At the HSE06+D3 level, orthorhombic C4H6N2Te2Si in #59 (under 1 GPa) shows a calculated smallest direct gap of 3.466 eV.
According to mBJ, rhombohedral ScSiO in #166 (keeping the YSiO lattice) has a calculated smallest direct gap of 1.288 eV.
At the Hartree-Fock level, HgZn3S2Se2 in R3m (+2% biaxial strain in the (0001) plane) shows a calculated smallest direct gap of 7.409 eV.
According to GW (G0W0@HSE06), tetragonal Rb2CsNbO4 in #121 (applied [001]–[100] shear of +3%) has a calculated smallest direct gap of 5.649 eV.
According to DSH+SOC, bromide of Millon's base (Hg2NBr) has a calculated smallest direct gap of 2.958 eV.
According to HSE06+D3, monoclinic C4H12Ag2N4O8Pt in #14 (under 2 GPa) has a calculated smallest direct gap of 2.619 eV.
At the DFT-r2SCAN level, orthorhombic InGa4P4Sb in #44 (under biaxial strain of -2% in the (001) plane) shows a calculated smallest direct gap of 0.437 eV.
According to GW (G0W0@r2SCAN), orthorhombic Bi2Se3 in #62 (under biaxial strain of +1.5% in the (001) plane) (remark: doubtful: the step to a band edge, which was taken from another method's bands, may not hold here) has a calculated smallest direct gap of 1.421 eV. Experiment gives unstrained Bi2Se3 (tetradymite, R-3m) a band gap of 0.27 eV (298 K).
According to SOGGA11, orthorhombic Pb3O4 in #55 (uniaxial strain ∥ [100]: +1%, transverse dimensions constant) has a calculated smallest direct gap of 2.054 eV.
According to GW (G0W0@r2SCAN), tetragonal KAlTe2 in #84 (under biaxial strain of -1.5% in the (001) plane) has a calculated smallest direct gap of 4.114 eV.
At the TM level, CuInSi2O6 in R3 shows a calculated smallest direct gap of 0.586 eV.
According to PBE0, trigonal Hg6S4SeTe in #156 has a calculated smallest direct gap of 0.773 eV.
At the LAK level, Li6PS5Cl in F-43m shows a calculated smallest direct gap of 2.848 eV. As measured, Li6PS5Cl (F-43m) has a band gap of 3.88 eV (powder, UV-vis diffuse reflectance).
At the GW (G0W0@LDA) level, rocksalt NaF (+1.6% equibiaxial strain in (001), other strain components zero) shows a calculated smallest direct gap of 10.89 eV. In the lab, unstrained NaF (Fm-3m) shows a band gap of 11.5 eV (approximate).
According to M05, triclinic In4Ta2O11 in #2 (keeping the Bi4Ta2O11 lattice) has a calculated smallest direct gap of 3.891 eV.
At the evGW0@r2SCAN level, rhombohedral CS14 in #166 (under 8 GPa) shows a calculated smallest direct gap of 3.598 eV.